formula	symmetry	case	functional	computed band gap [eV]	experimental value
SnCdPbSe<sub>3</sub>	P3m1	-	r2SCAN	0.38	-
K2LiScI2Br4	I4/m	-	HSE06	4.15	-
VMgI<sub>3</sub>Br	C2/m	-	GW (G0W0@r²SCAN)	3.31	-
Cu<sub>2</sub>GaScO<sub>4</sub>	P-3m1	1 + 1 superlattice	LDA+U	1.32	-
CaSrO<sub>2</sub>	P4/mmm	1 + 1 superlattice	HSE06	4.87	-
SnGe<sub>2</sub>Si<sub>5</sub>	I-42m	-	r²SCAN50	2.91	-
CsAuF6	R-3	-1% biaxial strain in the (10-10) plane	HSE06	4.52	-
LuKFr<sub>2</sub>I<sub>6</sub>	Fm-3m	-	LDA (VWN)	3.20	-
AlB<sub>2</sub>N<sub>2</sub>P	I-4m2	+3% uniaxial strain along [001]	LDA	1.13	-
AuAgBa<sub>2</sub>Sb<sub>2</sub>	Pc	-0.5% uniaxial strain along [100]	HISS	0.53	-
ScLaAs	P4/nmm	on the lattice of SrScAs	r2SCAN	0.00	-
titanium dioxide-II	Pbcn	-	DD-RSH-CAM	5.09	TiO2 (Pbcn): band gap = 3.18 eV (powder, nanostructure, valence-loss EELS and UV-VIS diffuse reflectance)
InAg<sub>2</sub>Ca	Fm-3m	at 6 GPa	N12-SX	0.00	-
SnPtTe<sub>3</sub>S	P3m1	-	r²SCAN+rVV10	0.00	-
Al<sub>2</sub>ZnRhSr	I4mm	-	PBEsol+DMFT	0.00	-
Ba2AuSi	R3m	-	OFR2	0.00	-